hybrid DFT (HSE06) run on Ba2SrTi2O7 [Fmm2] finished: calculated band-gap energy = 3.8 eV
hybrid DFT (HSE06) run on ZnAlAsSe [Pmn21] finished: calculated band-gap energy = 2.4 eV
DFT (r2SCAN) run on CoMgSrN2 [#12] finished: calculated band-gap energy = 0.8 eV
DFT (r2SCAN) run on Os2Sr3O9 [#166] finished: calculated band-gap energy = 0.0 eV
GW (G₀W₀@r2SCAN) run on ZnMg3Se4 [#215], start: r²SCAN finished: calculated band-gap energy = 4.0 eV
r2SCANh run on AuSm3O6 [#2] (remark: 4f levels left out) finished: calculated band-gap energy = 3.2 eV
DFT (r2SCAN) run on SnZnAsP [#24] finished: calculated band-gap energy = 0.7 eV
hybrid DFT (HSE06) run on BiCa2O4 [#55] finished: calculated band-gap energy = 0.0 eV
hybrid DFT (HSE06) run on half-Heusler SnPtZr finished: calculated band-gap energy = 1.3 eV
hybrid DFT (HSE06) run on AlScO3 [#161] finished: calculated band-gap energy = 6.7 eV
hybrid DFT (HSE06) run on Sr2SbH [P4/nmm] finished: calculated band-gap energy = 1.4 eV
hybrid DFT (HSE06) run on BiAs [R3m] finished: calculated band-gap energy = 0.0 eV
hybrid DFT (HSE06) run on Cu2CdSiTe2Se2 [C2] finished: calculated band-gap energy = 1.4 eV
hybrid DFT (HSE06) run on YLiSiO4 [#14] finished: calculated band-gap energy = 7.0 eV
r2SCAN+rVV10 run on SnPtMgLi [#216] finished: calculated band-gap energy = 0.0 eV
DFT (r2SCAN) run on Hg2Ag3Ba2 [#63] finished: calculated band-gap energy = 0.0 eV
r2SCANh run on Zr6CeO14 [#25] finished: calculated band-gap energy = 3.5 eV
an optimally tuned hybrid with spin-orbit coupling run on La2Zr2O7 [Fd-3m] finished: calculated band-gap energy = 6.2 eV
DFT (r2SCAN) run on Cd5AuBa2 [#38] finished: calculated band-gap energy = 0.0 eV
DD-r2SCANH with spin-orbit coupling run on InAlTe3 [Cc] finished: calculated band-gap energy = 1.7 eV
DFT (r2SCAN) run on MgSb2 [#98] finished: calculated band-gap energy = 1.2 eV
DD-RSH-CAM with spin-orbit coupling run on MgGeAs2 [#122] finished: calculated band-gap energy = 1.6 eV
r2SCANh run on V4ZnCu3O14 [#1] finished: calculated band-gap energy = 2.7 eV
hybrid DFT (HSE06) run on GdS2 [#14] finished: calculated band-gap energy = 1.1 eV
hybrid DFT (HSE06) run on TbNaO2 [#141] (remark: 4f levels left out) finished: calculated band-gap energy = 5.6 eV
hybrid DFT (HSE06) run on SnK2As2S6 [#147] finished: calculated band-gap energy = 1.9 eV [measured: optical gap = 1.89 eV (at an unstated temperature, by diffuse reflectance, on a powder)]
DFT-PBEsol run on CdCu2Nd2 [#65] (remark: 4f levels left out) finished: calculated band-gap energy = 0.0 eV
DFT (r2SCAN) run on BaRu2O6 [P-31m] finished: calculated band-gap energy = 0.9 eV
hybrid DFT (HSE06) run on lithiowodginite (Ta3LiO8) finished: calculated band-gap energy = 5.0 eV
r2SCAN+U run on Li5Cr2V3O10 [P-1] finished: calculated band-gap energy = 1.3 eV
r2SCAN+rVV10 run on HgCuAgGeSe4 [#82] finished: calculated band-gap energy = 0.0 eV
hybrid DFT (HSE06) run on RuBaTeO6 [#149] finished: calculated band-gap energy = 2.2 eV